Calculated properties

| formula | space group | system | method | remark | result | expt. |
|---|---|---|---|---|---|---|
| NiAs-type PtSb | P63/mmc | -2% biaxial strain in the (11-20) plane | PET-OMAD-S (machine-learned potential) | - | cell volume per atom 20 Å^3/atom | unstrained PtSb (P63/mmc): volume = 20.10 Å³/atom (diffraction) |
| ordered PbSe₀.₂₅S₀.₇₅ | P4/mmm, No. 123 | - | LDA (VWN) | - | computed Eg^dir 0.195 eV | - |
| ordered Mg₀.₇₅Zn₀.₂₅O | Cmmm, No. 65 | ε = -2.4% along [010], all other strain components zero | PBE+D3(BJ) | - | computed band-gap energy 3.3 eV | - |
| Sc2CoNbO6 | C2/m | - | SevenNet-l3i5 (machine-learned potential) | - | VRH shear modulus G 37.47 GPa; E_Hill 98.55 GPa; νH 0.315; longitudinal sound velocity vl (polycrystalline) 5.562 km/s; aggregate shear-wave velocity VS 2.890 km/s; Debye temperature (elastic) 414.9 K | - |
| K₂Pb₂CS | P3m1, No. 156 | - | LDA | - | E_f 0.2 eV atom⁻¹ | - |
| Hf₅CuSn₃ | P6₃/mcm, No. 193 | under 4 GPa | PBEsol | - | cell volume per atom 19 Å^3/atom | - |
| TaNbN | P3m1 | - | PBE | - | E_f -0.8 eV atom⁻¹ | - |
| β-brass (CuZn) | - | - | PBE | - | density ρ 8.239 g/cm3; mean nearest-neighbour (NN) spacing 2.565 Å; cell parameter a 2.962 Å; average Cu-site bond length (8 nearest neighbors) 2.565 Å | density = 8.32 g/cm³ (zhanghengite, calculated from X-ray cell), a = 2.95 Å (β' (β-brass), CsCl type, 298 K) |
| CuSi₂ | I4/mcm, No. 140 | - | PBEsol | - | cell parameter a 5.765 Å; c 4.884 Å; density ρ 4.899 g/cm3; mean nearest-neighbour (NN) spacing 2.435 Å | - |
| TiMoN | I4̄m2, No. 119 | under uniaxial strain of +2% in the [001] direction | LDA | - | near-Fermi-level density of states (DOS, window half-width ≈ 0.2 eV) 0.535 states/eV per atom; strain energy per atom 3.478 meV atom⁻¹; uniaxial stress (tension positive) 4.612 GPa | - |
| alpha-W2C | P-3m1 | - | PET-OMAD-S (machine-learned potential) | - | relative energy E_rel (reference: P3̄1m structure) 60.48 meV atom⁻¹ | - |
| ordered Hf₀.₅Zr₀.₅N | P6̄m2, No. 187 | - | r2SCAN | doubtful | mean carrier speed at the Fermi energy 4.795 10⁵ m/s | - |
| Dy7Co3B8 | P6/mmm | - | PBE | - | cell volume per atom 15 Å^3/atom | - |
| ferroelectric sodium nitrite | - | biaxial ε∥ = -1.2%, (100) plane | PET-OMat-S (machine-learned potential) | - | cell volume per atom 14 Å^3/atom | unstrained NaNO2 (Imm2): volume = 13.92 Å³/atom (diffraction) |
| SnHfO2S | P4/mmm | at 4 GPa | GLLB-SC | - | directionally averaged hole effective mass (harmonic mean) 0.146 m_e | - |
| copper(II) oxide | - | two-dimensional crystal, keeping the SnO lattice | PBE | - | near-Fermi-level density of states (DOS, window half-width ≈ 0.2 eV) 1.218 states/eV per atom | - |